KAuBr4 (P21/c): calculated and measured properties

Density. Calculations give 4.92 g/cm³ with r2SCAN+rVV10. Experiment gives 4.84 g/cm³ (pycnometry).

Volume. Calculations give 31.25 Å³/atom with r2SCAN+rVV10. Measurements give 31.79 Å³/atom (293 K, diffraction).

Formation energy. Calculations give -0.835 eV/atom with r2SCAN+rVV10. Measurements give -486.1 kJ/mol, or -0.8397 eV/atom (formation enthalpy, isoperibol solution calorimetry).